Computed values

According to BLYP, Heusler Ni2ZrSn has a ΔHf of -0.4 eV/atom. According to DFT (PBE), tetragonal U3Si has an a of 6.009 Å and a lattice parameter c of 8.522 Å. In experiments on U3Si (I4/mcm), a = 6.033, c = 8.691 Å (tetragonal, X-ray diffraction). According to revTPSS, 1T-TiS2 has a ΔHf of -1.4 eV/atom. In the lab, it shows a formation enthalpy of -407.1 kJ/mol (A (low-temperature solid), 298 K). At the PBE0 level, B4C in Cm, monoclinic (remark: of the electrons alone, at long wavelengths) shows an index of refraction (n) of 2.53 and an optical anisotropy Δn of 0.0315. Experimentally, B4C (trigonal, R-3m) has a refractive index of 3.231 (at 589 nm). According to DFT-LDA, Mn2ZnAs2 in P-3m1, trigonal (remark: it relaxed far from the starting structure; in its own antiferromagnetic order) has a magnetic moment of 0.0 Bohr magnetons per atom. According to r2SCAN meta-GGA, BaLa2ZnO5 in I4/mcm has an a of 6.905 Å and a lattice parameter c of 11.588 Å. Experiment gives it a = 6.909, c = 11.591 Å (diffraction). At the DFT (PBEsol) level, 2H-ZnS shows an isotropic shear modulus of 34.1 GPa, an aggregate Young's modulus of 89.4 GPa, an isotropic transverse contraction ratio of 0.310, a single-crystal elastic constant C11 of 126 GPa, a single-crystal elastic constant C12 of 59.6 GPa and a single-crystal elastic constant C13 of 46.3 GPa. As measured, it has a shear modulus of 33.3 GPa (single crystal), a Young's modulus of 87.3 GPa (single crystal), a Poisson's ratio of 0.31 (single crystal), a C11 of 131.2 GPa, a C12 of 59 GPa (single crystal, ultrasonic) and a C13 of 46 GPa (single crystal, ultrasonic). According to HSE06 hybrid DFT, Lu in P63/mmc has an a of 3.527 Å and a lattice parameter c of 5.677 Å. As measured, it has a = 3.505 Å (hcp). At the PET-OMAD, harmonic, on a structure that the potential relaxed and DFT didn't level, gamma-CuBr in F-43m shows a long-wavelength transverse optical (TO) phonon frequency of 143 1/cm. Experimentally, CuBr (F-43m) has a zone-centre TO phonon of 135 cm⁻¹ (zincblende, 40 K). At the B3LYP level, Ba2GdNbO6 double perovskite in I4/m, tetragonal shows a calculated energy band gap of 4.9 eV. According to r2SCAN meta-GGA, SrGa2S4 in Fddd, orthorhombic (structure relaxed with r2SCAN+rVV10) has an ε_inf of 4.90. According to r2SCAN+rVV10, KH3Se2O6 in Pbcn has a volume per atom of 13 Å3/atom.